First-principles data

compound	space group	case	experiment	theory	remark	result
CaS	Fm-3m	on the lattice of CaSe	unstrained CaS (Fm-3m): static permittivity = 9.3	GGA-PBE	-	low-frequency dielectric constant 17.9
tetragonal BaNb₂O₆Sr	No. 123	-	-	MS2	-	near-Fermi-level density of states (DOS, window half-width ≈ 0.2 eV) 0.261 states/eV per atom
rhombohedral CuO₂Zn	No. 166	12 GPa	-	PBE+U	-	net spin moment 0.25 μB/atom
trigonal Ge₇Si	No. 156	biaxial ε_∥ = +2%, (0001) plane	-	GGA-PBEsol	-	strain perpendicular to the (0001) plane -0.844 %
monoclinic As₂FeO₈Sr₂	No. 12	-	-	PBE+U	-	net spin moment 0.00 μB/atom
monoclinic Co₅Ru	No. 10	+1% axial strain in the [010] direction	-	SevenNet-0 (machine-learned potential)	-	volume 11.3 Å3/atom
cuprite-type Ag₂O	-	-	-	r²SCAN	doubtful: the gap is so narrow that the bands may be inverted	orientationally averaged effective hole mass (harmonic average) 0.530 m₀
hexagonal HfReS₂Se₂	No. 187	biaxial ε_∥ = +3.6%, (0001) plane	-	LDA	-	theoretical band gap E_g 0.00 eV
hexagonal AlI₃O₉	No. 173	at the lattice parameters of FeI₃O₉	-	GGA-PBE	-	theoretical minimum vertical band gap 3.091 eV
monoclinic O₈Si₃Sn	No. 12	biaxial ε_∥ = -2%, (010) plane	-	r²SCAN	-	unit-cell parameter a 8.388 angstrom; lattice parameter b 5.735 angstrom; unit-cell parameter c 4.260 angstrom; theoretical density 5.366 g cm⁻³; nearest-neighbor distance averaged over all atoms 1.782 angstrom; shortest Sn nearest-neighbour distance 1.996 angstrom
monoclinic SbScTe₃	No. 12	-	-	PBE+D3(BJ)	-	formation energy from the elements -0.60 eV/atom
Ta3SbO10	Pmm2	+2.4% uniaxial strain along [001]	-	optB88-vdW	-	effective mass of electrons 0.65 m₀
tetragonal Au₂Bi₄NdY	No. 99	-	-	MACE-MPA-0 (machine-learned potential)	-	elastic stiffness constant C44 17.26 GPa
monoclinic AuCuPb₄Sn₄	No. 5	biaxial ε_∥ = -1%, (001) plane	-	PET-OMat-S (machine-learned potential)	-	volume 27.3 Å3/atom
orthorhombic AgW	No. 65	-	-	TPSS	-	volume 16.5 Å3/atom
orthorhombic Hf₂N₅TiZr₂	No. 71	biaxial ε_∥ = -3%, (010) plane	-	GGA-PBEsol	-	near-Fermi-level density of states (DOS, window half-width ≈ 0.2 eV) 0.307 states/eV per atom; strain energy per atom 46.59 meV per atom; mean biaxial stress (tension positive) -23.90 GPa
Hf2Nb2N3	R3m	-	-	PET-OMat-S (machine-learned potential)	-	lowest optical phonon frequency at Γ (imaginary shown as negative) 62.44 cm^-1
Ni7AuIn4	P2/m	-	-	MACE-MPA-0 (machine-learned potential)	-	formation energy from the elements -0.07 eV/atom
tetragonal HgS₄Zn₃	No. 115	biaxial ε_∥ = -1.2%, (001) plane	-	CHGNet 0.3.0 (machine-learned potential)	without LO-TO splitting	highest Γ-point phonon frequency 283 cm^-1
NiSi2	Fm-3m	-3% uniaxial strain along [001]	-	GFN1-xTB (tight binding)	without LO-TO splitting	highest Γ-point phonon frequency 237 cm^-1
monoclinic Mo₂SSe₇W₂	No. 6	biaxial ε_∥ = +3%, (001) plane	-	HSE06@PBE	-	theoretical minimum vertical band gap 1.677 eV
CsLuCl4	R-3m	-	-	SevenNet-l3i5 (machine-learned potential)	-	lowest optical phonon frequency at Γ (imaginary shown as negative) 26.70 cm^-1
monoclinic Ga₃InO₆	No. 8	-	-	SCAN	doubtful: it includes the strain energy of another functional's geometry	formation energy from the elements -1.94 eV/atom
cubic Ag₂Br₆Se	No. 225	-	-	PBE+D3(BJ)	-	effective mass of electrons 0.25 m₀
Bi₂S₃	-	2D slab, biaxial in-plane strain ε = +1.2%	-	rSCAN	-	strain energy per atom 2.275 meV per atom; mean in-plane 2D stress (positive = tensile) 1.152 N/m
tetragonal S₄SnZr	No. 115	-	-	SCAN	doubtful: it includes the strain energy of another functional's geometry	formation energy from the elements -0.89 eV/atom
monoclinic GeN₂OSi	No. 9	biaxial ε_∥ = +0.5%, (100) plane	-	GGA-PBE	-	effective mass of electrons 0.42 m₀
tetragonal Co₆FeMn	No. 123	biaxial ε_∥ = +2.4%, (100) plane	-	PET-OMat-S (machine-learned potential)	doubtful	strain energy per atom -0.977 meV per atom; mean biaxial stress (tension positive) -0.253 GPa
trigonal ClSbTa	No. 156	8 GPa	-	PBE+D3(BJ)	-	near-Fermi-level density of states (DOS, window half-width ≈ 0.2 eV) 0.425 states/eV per atom; mean Fermi speed 5.580 10⁵ m/s
hexagonal CoSi₂	No. 191	4 GPa	CoSi2 (Fm-3m) at ambient pressure: volume = 12.87 Å³/atom (diffraction)	GGA-PBEsol	-	volume 11.9 Å3/atom
rhombohedral GeMgO₃	No. 155	-	-	MACE-MPA-0 (machine-learned potential)	-	polycrystalline shear modulus in the Voigt-Reuss-Hill approximation 92.53 GPa; E_Hill 233.9 GPa; elastic stiffness constant C11 291.7 GPa; elastic stiffness constant C12 117.5 GPa; elastic stiffness constant C13 87.18 GPa; elastic stiffness constant C33 317.2 GPa
trigonal MoReS₃Te	No. 156	-	-	PBE+D3(BJ)	-	net spin moment 0.04 μB/atom